Simulation summary

LAK gives HfRh$_{2}$Cu in No. 123 an electronic DOS in a window of about ±0.2 eV centered on the Fermi energy of 0.848 states/eV per atom and an average Fermi velocity of 3.039 10⁵ m/s.

r²SCAN predicts that BaCaSnBiO6 in F-43m (at 3 GPa) has an electronic DOS in a window of about ±0.2 eV centered on the Fermi energy of 0.106 states/eV per atom.

optB88-vdW gives Li$_{2}$CaZrAs$_{4}$ in No. 99 (under biaxial strain of -0.75% in the (110) plane) an electronic DOS in a window of about ±0.2 eV centered on the Fermi energy of 0.341 states/eV per atom, an E$_{strain}$ of 0.805 meV atom⁻¹ and a mean in-plane stress (negative in compression) of -0.949 GPa.

GGA-PBEsol gives Fe$_{2}$PtGa$_{3}$ in No. 123 an electronic DOS in a window of about ±0.2 eV centered on the Fermi energy of 0.812 states/eV per atom, a spin polarization around the Fermi energy of -8.95 % and a maximum local spin moment of 0.057 μ_B.

r²SCAN+rVV10 predicts that V$_{7}$Ni in No. 139 has an electronic DOS in a window of about ±0.2 eV centered on the Fermi energy of 0.910 states/eV per atom.

rev-vdW-DF2 gives CrSeS in No. 156 (lattice parameters set to VSeS values) an electronic DOS in a window of about ±0.2 eV centered on the Fermi energy of 0.726 states/eV per atom, an average Fermi velocity of 2.413 10⁵ m/s, a spin polarization around the Fermi energy of 80.67 %, a G$_{VRH}$ of 20.52 GPa, an E$_{Hill}$ of 52.82 GPa and an elastic constant C$_{11}$ of 119.8 GPa.

MN15-L predicts that Ta$_{3}$W in No. 71 has an electronic DOS in a window of about ±0.2 eV centered on the Fermi energy of 0.886 states/eV per atom and an average Fermi velocity of 5.191 10⁵ m/s.

LDA gives TaRu$_{5}$Al$_{4}$ in No. 123 an electronic DOS in a window of about ±0.2 eV centered on the Fermi energy of 0.599 states/eV per atom.

HSE predicts that fcc Co (-3% uniaxial strain parallel to [001]) has an electronic DOS in a window of about ±0.2 eV centered on the Fermi energy of 0.432 states/eV per atom, a spin polarization around the Fermi energy of -54.18 % and a maximum local spin moment of 1.983 μ_B. Measurements on Co (cubic close-packed (fcc), nanocrystalline, Fm-3m) find an ordered moment of 1.8 μB (film, 21.6 nm, for Co, 300 K, SQUID magnetometry).

WC predicts that KIn$_{2}$TiCl$_{6}$ in No. 146 has an electronic DOS in a window of about ±0.2 eV centered on the Fermi energy of 0.696 states/eV per atom, a spin polarization around the Fermi energy of 100 % and a maximum local spin moment of 0.951 μ_B.

r²SCAN gives Ti$_{5}$Cr in No. 65 (shear strain of +1.5% between the [001] and [010] directions) an electronic DOS in a window of about ±0.2 eV centered on the Fermi energy of 1.119 states/eV per atom, an E$_{strain}$ of 0.542 meV atom⁻¹ and a shearing stress of 0.704 GPa.

PBEsol+SOC gives LuTe in No. 187 an electronic DOS in a window of about ±0.2 eV centered on the Fermi energy of 1.001 states/eV per atom and an average Fermi velocity of 3.744 10⁵ m/s.

r²SCAN predicts that TiTaO$_{4}$ in No. 119 has an electronic DOS in a window of about ±0.2 eV centered on the Fermi energy of 0.382 states/eV per atom, a spin polarization around the Fermi energy of 82.62 % and a maximum local spin moment of 0.677 μ_B.

revTPSS predicts that VMo$_{3}$ in No. 225 (at a pressure of 5 GPa) has an electronic DOS in a window of about ±0.2 eV centered on the Fermi energy of 0.527 states/eV per atom and an average Fermi velocity of 6.559 10⁵ m/s.

GGA-PBEsol gives Ni$_{2}$Ag$_{3}$ in No. 139 an electronic DOS in a window of about ±0.2 eV centered on the Fermi energy of 0.842 states/eV per atom, a spin polarization around the Fermi energy of -56.05 %, a G$_{VRH}$ of 40.91 GPa, an E$_{Hill}$ of 112.1 GPa, a maximum local spin moment of 0.503 μ_B and a Poisson's ratio (Hill) of 0.370.

r²SCAN predicts that RuPtPdCu in No. 216 (lattice parameters set to FePtPdCu values) has an electronic DOS in a window of about ±0.2 eV centered on the Fermi energy of 0.742 states/eV per atom, an average Fermi velocity of 2.723 10⁵ m/s, a spin polarization around the Fermi energy of -28.97 % and a maximum local spin moment of 2.037 μ_B.

LDA predicts that BaCuZn$_{2}$ in No. 63 has an electronic DOS in a window of about ±0.2 eV centered on the Fermi energy of 0.495 states/eV per atom.

r²SCAN predicts that TiPt$_{2}$CoGe$_{2}$ in No. 187 (at a pressure of 9 GPa) has an electronic DOS in a window of about ±0.2 eV centered on the Fermi energy of 0.623 states/eV per atom, a spin polarization around the Fermi energy of -16.03 % and a maximum local spin moment of 1.510 μ_B.

HSE gives IrPd2 in I4/mmm (at 12 GPa) an electronic DOS in a window of about ±0.2 eV centered on the Fermi energy of 1.054 states/eV per atom and an average Fermi velocity of 5.318 10⁵ m/s.

LDA predicts that RhCu$_{7}$ in No. 225 (under biaxial strain of -2% in the (001) plane) has an electronic DOS in a window of about ±0.2 eV centered on the Fermi energy of 0.431 states/eV per atom, an E$_{strain}$ of 5.292 meV atom⁻¹ and a mean in-plane stress (negative in compression) of -4.091 GPa.

GGA-PBEsol gives ZrPt$_{5}$Ag$_{2}$ in No. 139 an electronic DOS in a window of about ±0.2 eV centered on the Fermi energy of 0.625 states/eV per atom, a G$_{VRH}$ of 76.49 GPa, an E$_{Hill}$ of 204.5 GPa, an elastic constant C$_{11}$ of 290.4 GPa, an elastic constant C$_{12}$ of 169.2 GPa and an elastic constant C$_{13}$ of 174.8 GPa.

r²SCAN predicts that TiPd2CoSi4 in Pm has an electronic DOS in a window of about ±0.2 eV centered on the Fermi energy of 0.403 states/eV per atom.

SCAN+rVV10 predicts that YInCu$_{2}$O$_{2}$Se$_{2}$ in No. 99 has an electronic DOS in a window of about ±0.2 eV centered on the Fermi energy of 0.197 states/eV per atom.

HSE gives Ti2InTe4 in P2/m (on the lattice of Zr2InTe4) an electronic DOS in a window of about ±0.2 eV centered on the Fermi energy of 0.595 states/eV per atom, a G$_{VRH}$ of 13.36 GPa, an E$_{Hill}$ of 32.21 GPa, a Poisson's ratio (Hill) of 0.206, a v$_{L}$ (polycrystal) of 2.673 km s⁻¹ and a transverse acoustic velocity v$_{T}$ in polycrystalline form of 1.627 km s⁻¹.

WC gives PtNi$_{2}$ in No. 164 (lattice parameters set to CoNi$_{2}$ values) an electronic DOS in a window of about ±0.2 eV centered on the Fermi energy of 1.347 states/eV per atom, an average Fermi velocity of 3.309 10⁵ m/s, a spin polarization around the Fermi energy of -71.07 % and a maximum local spin moment of 0.685 μ_B.

r²SCAN+D3(BJ) predicts that Hf$_{3}$S$_{3}$Se$_{2}$Te in No. 8 (lattice parameters set to Mo$_{3}$S$_{3}$Se$_{2}$Te values) has an electronic DOS in a window of about ±0.2 eV centered on the Fermi energy of 0.365 states/eV per atom.

GGA-PBEsol predicts that Fe$_{2}$MnNi in No. 225 (lattice parameters set to Fe$_{2}$MnPt values) has an electronic DOS in a window of about ±0.2 eV centered on the Fermi energy of 1.385 states/eV per atom, an average Fermi velocity of 1.550 10⁵ m/s, a spin polarization around the Fermi energy of -17.91 % and a maximum local spin moment of 2.741 μ_B.

HSE gives PtNi$_{2}$Ge$_{4}$ in No. 166 (under biaxial strain of +1.2% in the (0001) plane) an electronic DOS in a window of about ±0.2 eV centered on the Fermi energy of 0.258 states/eV per atom, an E$_{strain}$ of 3.881 meV atom⁻¹ and a mean in-plane stress (negative in compression) of 3.329 GPa.

mBEEF predicts that Mg$_{2}$Zr$_{2}$Mn in No. 139 (-2% uniaxial strain parallel to [110]) has an electronic DOS in a window of about ±0.2 eV centered on the Fermi energy of 0.713 states/eV per atom.

HSE predicts that TaRuCoGa in No. 216 (under biaxial strain of +1% in the (111) plane) has an electronic DOS in a window of about ±0.2 eV centered on the Fermi energy of 0.243 states/eV per atom, a spin polarization around the Fermi energy of 99.68 % and a maximum local spin moment of 1.508 μ_B.

GGA-PBEsol gives Ti5Al4 in I4/mmm an electronic DOS in a window of about ±0.2 eV centered on the Fermi energy of 0.624 states/eV per atom.

GGA-PBEsol predicts that CePt in No. 63 has an electronic DOS in a window of about ±0.2 eV centered on the Fermi energy of 3.065 states/eV per atom, an average Fermi velocity of 1.268 10⁵ m/s, a spin polarization around the Fermi energy of 46.55 % and a maximum local spin moment of 0.343 μ_B.